Task: estimate the r2SCAN+U result for tetragonal Sr2NiMoO6.
Answer: E_f -2.5 eV/atom
As measured, Sr2NiMoO6 (I4/m) has a formation enthalpy of -2418 kJ/mol (powder, 298.15 K, drop solution calorimetry).

Q: What does r2SCAN give for CaCdF4 [P4/mmm]?
A: The average volume per atom is 13 A^3/atom.

Task: estimate the r2SCAN result for Li3GaAs2 [I-42d].
Answer: E_f -0.7 eV/atom

Q: What does r2SCAN give for Sr2PtH6 [Cmce]?
A: The average volume per atom is 12 A^3/atom.

Task: estimate the r2SCAN+rVV10 result for simple cubic P.
Answer: E_hull (compound itself excluded from the hull) 107 meV/atom

Task: estimate the r2SCAN result for NaPtSi3 [I4mm].
Answer: average volume per atom 17 A^3/atom

Task: estimate the r2SCAN+U result for ZnCoVO4 [Imma].
Answer: magnetic moment per atom 0.0 μB/atom

Task: estimate the r2SCAN result for Gd2LuFeO6 [Cmc2_1].
Answer: E_f -3.3 eV/atom

Task: estimate the PBE result for rock-salt YSe [Fm-3m].
Answer: magnetic moment per atom 0.0 μB/atom

Task: estimate the r2SCAN result for ThMo6As2S6 [R-3].
Answer: density 6.77 g/cm³, E_hull (compound itself excluded from the hull) 168 meV/atom, cohesive energy 5.00 eV/atom and density of states at the Fermi level 0.48 per eV per atom

Task: estimate the G0W0 with spin-orbit coupling result for Ra2MgTeO6 [P6_3mc].
Answer: calculated bandgap 5.2 eV

Task: estimate the r2SCAN+U+rVV10 result for Ni(OH)3·H2O [Pc].
Answer: calculated bandgap 0.6 eV

Task: estimate the r2SCAN linear response, mean field result for Ba3CaRu2O9 [P-3m1].
Answer: mean-field Néel temperature T_N from linear-response theory 408 K

Q: What does r2SCAN+rVV10 give for Rb2TlInTe4 [I-42m]?
A: The average volume per atom is 36 A^3/atom.

Task: estimate the r2SCAN+U result for MnTaO4 [P2_1/c].
Answer: density 7.34 g/cm³

Q: What does PBE give for LaGdFeGe2 [C2/m]?
A: The average volume per atom is 22 A^3/atom.

Task: estimate the r2SCAN+rVV10 result for TeI2 [P21/c].
Answer: magnetic moment per atom 0.0 μB/atom

Task: estimate the r2SCAN result for LaNi2PtB [Imma].
Answer: average volume per atom 16 A^3/atom

Task: estimate the r2SCAN+U result for SrFe3O4 [Pm-3n].
Answer: spin polarisation of the current along its most favourable direction 0.0 %, maximum altermagnetic splitting ΔE_max 0.00 eV and average altermagnetic spin splitting 0.000 eV

Q: What does r2SCAN give for RbPbPS4 [P2_12_12_1]?
A: The density is 3.87 g/cm³, the E_hull (compound itself excluded from the hull) is -29 meV/atom and the cohesive energy is 3.51 eV/atom.
Measurements on RbPbPS4 (phase not stated) find a density of 4.053 g/cm³ (153 K, X-ray density, below the 182-184 K transition).

Q: What does r2SCAN+D3 give for ZrI2 [Cm]?
A: The calculated bandgap is 0.3 eV.
Measurements on ZrI2 (α (β-MoTe2 type), P21/m) find a band gap of 0.1 eV (approximate, electrical).

Q: What does r2SCAN+D4 give for LuOBr [P4/nmm]?
A: The average volume per atom is 20 A^3/atom.
Measurements on it find a volume of 19.73 Å³/atom (293 K, diffraction).

Task: estimate the PBE0 result for KC2O3F3 [Cm].
Answer: E_f -1.8 eV/atom

Task: estimate the r2SCAN result for EuScF6 [Fm-3m].
Answer: average volume per atom 19 A^3/atom